Computed values

Q: What does PBE0 give for Tm₂CdS₄ thiospinel (remark: 4f levels left out)?
A: The calculated bandgap energy is 2.82 eV.
When it is measured, the band gap is 2.4 eV (spinel).

Q: What does G0W0@r²SCAN, plus r²SCAN's shift by spin-orbit coupling give for tetragonal TlInSe₂ in #140 (r2SCAN+rVV10 optimized structure)?
A: The calculated bandgap energy is 1.33 eV.
When it is measured, the band gap is 1.12 eV (thermal gap from electrical transport).